Calculated properties

hybrid DFT (HSE06) run on hexagonal lutetium hafnium nitride LuHfN (P-6m2, no. 187) finished: C33 = 250.4 GPa, C44 = 63.47 GPa, Poisson's ratio from the Hill-averaged bulk and shear moduli = 0.220, polycrystalline longitudinal sound velocity = 4.529 km s⁻¹, polycrystalline transverse sound velocity = 2.712 km s⁻¹, Debye temperature (elastic) = 348.8 K
rSCAN run on trigonal sodium thallium copper telluride NaTlCu2Te2 (P-3m1, no. 164) finished: calculated minimum direct energy gap = 1.021 eV
DFT (r2SCAN) run on AlB4P3As2 (R3m), at 1.5 GPa finished: minimum optical phonon frequency ω_min at the Γ point (imaginary modes negative) = 91.54 cm^-1
DFT (PBEsol) run on Cu4ZrTe4 (I-42m) finished: minimum optical phonon frequency ω_min at the Γ point (imaginary modes negative) = 61.24 cm^-1
hybrid DFT (HSE06) run on HfZrZnGa (F222) finished: V/N = 18 Å³ per atom
DFT (r2SCAN) run on Heusler GaMnCo2, -1% equibiaxial strain in (111) finished: calculated band gap = 0.0 eV; vs expt.: unstrained GaMnCo2 (L2_1 full Heusler, Fm-3m): band gap 0 eV (metallic, no gap)
HSE06+D3(BJ) run on NbMo3Se8 (P-6m2) finished: V/N = 19 Å³ per atom
hybrid DFT (HSE06) run on orthorhombic Zn4SSe2Te (Pmm2, no. 25) finished: V/N = 24 Å³ per atom
hybrid DFT (HSE06) run on monoclinic HgZn2PI3 (Pm, no. 6), fixed Zn2HgAsI3 cell finished: calculated minimum direct energy gap = 2.353 eV
DFT (PBEsol) run on rhombohedral CsSbSTe (R3m, no. 160) finished: C13 = 22.71 GPa, C33 = 62.20 GPa, C44 = 20.52 GPa, Poisson's ratio from the Hill-averaged bulk and shear moduli = 0.277, polycrystalline longitudinal sound velocity = 3.299 km s⁻¹, polycrystalline transverse sound velocity = 1.831 km s⁻¹
DFT (PBEsol) run on trigonal In2Zr4CO (P-3m1, no. 164) finished: minimum optical phonon frequency ω_min at the Γ point (imaginary modes negative) = 63.20 cm^-1, phonon-limited in-plane resistivity ρ_ab at 300 K = 46.33 micro-ohm cm, phonon contribution to the c-axis resistivity at 300 K = 162.0 micro-ohm cm, e-ph coupling constant = 0.757, electronic mean free path ℓ at 300 K = 5.774 nm
hybrid DFT (HSE06) run on trigonal Pt2CuAl3 intermetallic (P-3m1, no. 164) finished: V/N = 14 Å³ per atom
DD-RSH-CAM+SOC run on Rb2YbCl4 (I4/mmm) finished: calculated band gap = 6.6 eV
revPBE0 run on Ga3Al3P2Sb4 (P3m1) finished: calculated band gap = 0.8 eV
MACE-MPA-0 (machine-learned potential) run on ZnIn2SnO6 (R3) finished: bulk modulus B_0 = 140 GPa
hybrid DFT (HSE06) run on InO (I4/mmm), -1% biaxial strain in the (001) plane finished: calculated band gap = 1.8 eV